Calculated properties

Experimentally, La2O3 (Ia-3) has a volume of 18.62 Å³/atom (diffraction).
Q: What does r2SCAN give for cubic La2O3?
A: The average volume per atom is 18.6 Å3/atom.

Measurements on Ti2O3 (R-3c) find a volume of 10.44 Å³/atom (diffraction).
Task: estimate the optB86b-vdW result for corundum-type Ti2O3.
Answer: average volume per atom 10.3 Å3/atom